First-principles data

Crystal  Space group  System  measured  Functional  Atomic volume [Å³/atom]
Y2Fe4Si3Ge  Amm2  -2.4% biaxial strain in the (001) plane  -  PBEsol  14.4
KPO3  R3m  -  KPO3 (Pnma): volume = 17.11 Å³/atom (diffraction)  SevenNet-0 (machine-learned potential)  18.6
Y3AlC  Pm-3m  -  -  HSEsol  22.8
RhV2C  R3m  -  -  r2SCAN+SOC  11.4